Computed values

Q: What does rev-vdW-DF2 give for orthorhombic AgC6F5 (space group Cmcm, orthorhombic)?
A: The average volume per atom is 12.9 Å³/atom.
Measurements on AgC6F5 (Cmcm) find a volume of 13.15 Å³/atom (173 K, diffraction).

Task: estimate the HSE result for tetragonal SrPbMo2O8 (space group I-4, tetragonal) (+1.6% strain along the [001] axis, no transverse cell relaxation).
Answer: nearest-neighbor distance averaged over all atoms 1.912 Å, shortest Pb nearest-neighbour distance 2.657 Å and longest Pb bond length in the first coordination shell 2.662 Å

Task: estimate the GGA-PBEsol result for cubic Ni3Ag (space group Pm-3m, cubic).
Answer: degree of spin polarisation around EF -68.97 %, VRH shear modulus G 79.21 GPa, Young's modulus (Voigt–Reuss–Hill average) 208.5 GPa, elastic stiffness c11 251.7 GPa, elastic stiffness c12 157.6 GPa and elastic stiffness c44 112.3 GPa

Task: estimate the r²SCAN result for orthorhombic C2Si3 (space group Imma, orthorhombic) (4.5 GPa).
Answer: a-axis length 3.148 Å, b-axis length 3.176 Å, unit-cell edge length c 23.92 Å, theoretical density 3.007 g/cm³, nearest-neighbor distance averaged over all atoms 1.874 Å and shortest Si nearest-neighbour distance 1.881 Å